Simulation summary

With SevenNet-0 (machine-learned potential), we obtain for TaNbN (P4/nmm, tetragonal) a lowest optical phonon frequency at Γ (imaginary shown as negative) of 51.45 cm-1.
With PBE, we obtain for ordered Na0.5Li0.5TaO3 (R3, rhombohedral) a lowest optical phonon frequency at Γ (imaginary shown as negative) of 120.2 cm-1, an average electronic part of the relative permittivity of 4.975, a n∞ (orientational average) of 2.231 and a birefringence (ne − no) of -0.005.
With MACE-MPA-0 (machine-learned potential), we obtain for VNb2TaC4 (R3m, rhombohedral) a lowest optical phonon frequency at Γ (imaginary shown as negative) of 99.05 cm-1.
Calculations on ordered TaAs1.5P0.5 (Cm, monoclinic) (uniaxially strained by +2% along [001], zero transverse strain) with PBEsol yield a lowest optical phonon frequency at Γ (imaginary shown as negative) of 124.1 cm-1.
Calculations on zinc-blende ZnS (F-43m, cubic) (+1% isotropic strain within the (111) plane) with PBE yield a lowest optical phonon frequency at Γ (imaginary shown as negative) of 251.6 cm-1, an average electronic part of the relative permittivity of 5.940 and a n∞ (orientational average) of 2.437. Measurements on unstrained ZnS (F-43m) find a refractive index of 2.34 (at 671 nm). Measurements on unstrained ZnS (cubic, F-43m) find an electronic permittivity of 5.13.
Calculations on wurtzite InSb with PBE yield a lowest optical phonon frequency at Γ (imaginary shown as negative) of 29.94 cm-1.
Calculations on Cd3Zn3TeS2Se3 (P31m) with PET-OMat-S (machine-learned potential) yield a lowest optical phonon frequency at Γ (imaginary shown as negative) of 41.86 cm-1.
Calculations on CdGa2O4 (I-4, tetragonal) with MACE-MPA-0 (machine-learned potential) yield a lowest optical phonon frequency at Γ (imaginary shown as negative) of 95.01 cm-1.
With PET-OMat-S (machine-learned potential), we obtain for PdCoB2 (I-4m2, tetragonal) a lowest optical phonon frequency at Γ (imaginary shown as negative) of 102.5 cm-1.
With r²SCAN+D3(BJ), we obtain for 2H-GaP a lowest optical phonon frequency at Γ (imaginary shown as negative) of 79.10 cm-1.
With PBE, we obtain for TlGaSSe (R3m, rhombohedral) a lowest optical phonon frequency at Γ (imaginary shown as negative) of 43.16 cm-1.
Calculations on a free-standing 2D crystal of Sb2SeTe2 (biaxial strain ε∥ = +2%) with PBE yield a lowest optical phonon frequency at Γ (imaginary shown as negative) of 43.09 cm-1.
Calculations on InGaN2 (P-4m2) (+1% biaxial strain in the (001) plane) with r²SCAN+D4 yield a lowest optical phonon frequency at Γ (imaginary shown as negative) of 153.6 cm-1.
Calculations on a free-standing 2D crystal of In2STe2 with MACE-MPA-0 (machine-learned potential) yield a lowest optical phonon frequency at Γ (imaginary shown as negative) of -36.19 cm-1.
Calculations on Sn3SSe2 (Immm) with PBEsol yield a lowest optical phonon frequency at Γ (imaginary shown as negative) of -55.64 cm-1.
Calculations on Li2TaNbO6 (R3) (at 2 GPa) with PBEsol yield a lowest optical phonon frequency at Γ (imaginary shown as negative) of 147.7 cm-1, an average electronic part of the relative permittivity of 5.404, a n∞ (orientational average) of 2.325 and a birefringence (ne − no) of 0.008.
Calculations on GaAlSb2 (Pmn21) with MACE-MPA-0+D3(BJ) (machine-learned potential) yield a lowest optical phonon frequency at Γ (imaginary shown as negative) of 52.19 cm-1.
Calculations on K2PtC2 (P-3m1, trigonal) (+3% axial strain in the [11-20] direction) with PBE yield a lowest optical phonon frequency at Γ (imaginary shown as negative) of 50.20 cm-1.
With LDA, we obtain for Al2CS (R3m, rhombohedral) (uniaxially strained by +2% along [11-20], zero transverse strain) a lowest optical phonon frequency at Γ (imaginary shown as negative) of 144.6 cm-1.
Calculations on InGa4AlAs6 (P3m1, trigonal) with GFN1-xTB (tight binding) yield a lowest optical phonon frequency at Γ (imaginary shown as negative) of 22.43 cm-1.
Calculations on In5BN6 (Cm, monoclinic) with PBE yield a lowest optical phonon frequency at Γ (imaginary shown as negative) of 84.75 cm-1.
With LDA, we obtain for Ba3P (P63/mcm, hexagonal) (2 GPa) a lowest optical phonon frequency at Γ (imaginary shown as negative) of -57.88 cm-1.
With PET-OMat-S (machine-learned potential), we obtain for ordered Zr0.25Ti0.75Si (Pm, monoclinic) a lowest optical phonon frequency at Γ (imaginary shown as negative) of 158.7 cm-1.
Calculations on HfNbNO3 (P21, monoclinic) with MACE-MPA-0 (machine-learned potential) yield a lowest optical phonon frequency at Γ (imaginary shown as negative) of 94.50 cm-1.